First-principles data

La substituting for Sc (site 2 of 2) in Sc2S3 (Fddd) (1 in 16) was studied in HSE06, where its calculated widest band gap in the vicinity of the Fermi level equals 2.080 eV and its calculated HOMO-LUMO energy gap ΔE_HL equals 2.080 eV. Experimentally, Sc2S3 (Fddd) has an optical gap of 2.53 eV (at an unstated temperature, by diffuse reflectance, on a powder).
Within HSE06, a neutral interstitial Li atom (Liᵢ) in beta-ferrous sulfate (periodic cell with 48 atoms) is found to have a calculated widest band gap in the vicinity of the Fermi level of 2.020 eV, a calculated HOMO-LUMO energy gap ΔE_HL of 0.102 eV, a net magnetic moment of the simulation cell (spin only) of 31 Bohr magnetons and a largest local spin magnetic moment μ_spin of 3.555 Bohr magnetons.
Pb substituting for Li (site 1 of 3) in Li5ReO6 (C2/m) (1 in 20) was studied in mBEEF, where its calculated widest band gap in the vicinity of the Fermi level equals 1.089 eV and its calculated HOMO-LUMO energy gap ΔE_HL equals 0.000 eV.
Within r²SCAN+D3(BJ)-ATM, a neutral Cl self-interstitial (Clᵢ) in BaCl₆InLi (P312, no. 149) (periodic cell with 27 atoms) is found to have a calculated widest band gap in the vicinity of the Fermi level of 2.504 eV and a calculated HOMO-LUMO energy gap ΔE_HL of 1.157 eV.
An Ag atom occupying a Nb lattice site (Ag(Nb)) in Ba₂LaNbO₆ (C2/m, no. 12) (on 1 of 4 sublattice sites) was studied in r²SCAN+D3(BJ)-ATM, where its calculated widest band gap in the vicinity of the Fermi level equals 1.724 eV and its calculated HOMO-LUMO energy gap ΔE_HL equals 1.025 eV.
Within LDA, Cu₂S₂SiTe₂Zn (C2, no. 5) is found to have a calculated widest band gap in the vicinity of the Fermi level of 0.635 eV and a calculated HOMO-LUMO energy gap ΔE_HL of 0.635 eV.
A Bi atom occupying a Sn lattice site (Bi(Sn)) (site 2 of 3) in Pb₃SSe₅Sn₃ (P3m1, no. 156) (on 1 of 12 sublattice sites) was studied in HSE06, where its calculated widest band gap in the vicinity of the Fermi level equals 0.232 eV and its calculated HOMO-LUMO energy gap ΔE_HL equals 0.000 eV.
Ge₃Mg₂O₈ (P6₃mc, no. 186) was studied in r²SCAN+D3(BJ)-ATM, where its calculated widest band gap in the vicinity of the Fermi level equals 3.657 eV and its calculated HOMO-LUMO energy gap ΔE_HL equals 3.657 eV.
Within evGW@r²SCAN, Hg₂Se₅Zn₃ (Cm, no. 8) is found to have a calculated widest band gap in the vicinity of the Fermi level of 0.880 eV and a calculated HOMO-LUMO energy gap ΔE_HL of 0.880 eV.
Within HSE06, a Zr atom occupying a Hf lattice site (Zr(Hf)) (site 1 of 2) in CaHf₄O₁₂Sr₃ (Pm, no. 6) (on 1 of 8 sublattice sites) is found to have a calculated widest band gap in the vicinity of the Fermi level of 5.836 eV and a calculated HOMO-LUMO energy gap ΔE_HL of 5.836 eV.
Within TASK, an Ir atom occupying a Sc lattice site (Ir(Sc)) in zircon-type scandium vanadate (on 1 of 6 sublattice sites) is found to have a calculated widest band gap in the vicinity of the Fermi level of 1.665 eV and a calculated HOMO-LUMO energy gap ΔE_HL of 1.665 eV. In experiments on undoped ScVO4 (I41/amd), the optical gap is 3.49 eV (77 K, lowest band of the luminescence excitation spectrum).
A Si atom occupying an As lattice site (Si(As)) (site 2 of 5) in Al₃As₅Ga₃P (P1, no. 1) (on 1 of 10 sublattice sites) was studied in HSE06, where its calculated widest band gap in the vicinity of the Fermi level equals 1.532 eV and its calculated HOMO-LUMO energy gap ΔE_HL equals 0.000 eV.
A Ga atom occupying a Hg lattice site (Ga(Hg)) in Ag₂GeHgS₂Se₂ (C2, no. 5) (on 1 of 4 sublattice sites) was studied in HSE06, where its calculated widest band gap in the vicinity of the Fermi level equals 0.441 eV and its calculated HOMO-LUMO energy gap ΔE_HL equals 0.000 eV.
Within HSE06, a Hf atom occupying a Tl lattice site (Hf(Tl)) in FeNa₂O₄Tl (P2/m, no. 10) (on 1 of 4 sublattice sites) (remark: doubtful: the run may have ended in a false, metastable or unconverged electronic or spin state) is found to have a calculated widest band gap in the vicinity of the Fermi level of 2.478 eV, a calculated HOMO-LUMO energy gap ΔE_HL of 0.000 eV, a net magnetic moment of the simulation cell (spin only) of 0.000 Bohr magnetons and a largest local spin magnetic moment μ_spin of 4.101 Bohr magnetons.
A vanadium atom occupying a Ga lattice site in zinc-blende gallium antimonide (F4̄3m, no. 216) (on 1 of 16 sublattice sites) was studied in PBEsol, where its calculated widest band gap in the vicinity of the Fermi level equals 0.292 eV and its calculated HOMO-LUMO energy gap ΔE_HL equals 0.292 eV. When undoped GaSb (zincblende, F-43m) is measured, the band gap is 0.75 eV (300 K).
A neutral Ba-on-Ca antisite in BaCa2Br6 (P-31m) (27-atom cell) was studied in HSE06, where its calculated widest band gap in the vicinity of the Fermi level equals 5.936 eV and its calculated HOMO-LUMO energy gap ΔE_HL equals 5.936 eV.